Computed values

rigid-ion Morse (force field) run on tetragonal BaTiO3 (P4mm), +1.5% biaxial strain in the (100) plane (remark: doubtful) finished: mean atomic volume = 13.0 Å³ per atom; vs measured: unstrained BaTiO3 (P4mm): volume 12.85 Å³/atom (diffraction)
DFT-LDA run on WMoO6 (tungsten molybdenum oxide) (No. 74), uniaxial strain ∥ [001]: +2.4% finished: mean atomic volume = 13.8 Å³ per atom
DFT (PBE) run on ScHfCu2 intermetallic (No. 123), uniaxial strain ∥ [100]: +1% finished: mean atomic volume = 17.3 Å³ per atom
DFT-LDA run on CuBiSO (No. 129) finished: mean atomic volume = 15.3 Å³ per atom
r2SCAN meta-GGA run on TaCrSiC (P-3m1), at 15 GPa finished: mean atomic volume = 11.5 Å³ per atom
MACE-MPA-0 (machine-learned potential) run on Ga2In2P3Sb (No. 38), uniaxial strain ∥ [100]: -0.8% finished: mean atomic volume = 25.8 Å³ per atom
DFT (PBE) run on Ni2InSb (nickel indium antimonide) (No. 4) finished: mean atomic volume = 17.2 Å³ per atom
PET-MAD-S 1.6 (machine-learned potential) run on In2BN2As (No. 44) finished: mean atomic volume = 14.8 Å³ per atom
PBE+D3(BJ) run on VHf2Se3Te3 (No. 156) finished: mean atomic volume = 24.8 Å³ per atom
DFT (PBEsol) run on NiAuSn8 intermetallic (No. 21) finished: mean atomic volume = 23.5 Å³ per atom
PW91 run on hexagonal Pt2Si, -2.4% equibiaxial strain in (0001) finished: mean atomic volume = 14.8 Å³ per atom; vs measured: unstrained Pt2Si (I4/mmm): volume 15.49 Å³/atom (diffraction)
PET-OMAD-S (machine-learned potential) run on Au2In3Sb (gold indium antimonide) (No. 160) finished: mean atomic volume = 23.9 Å³ per atom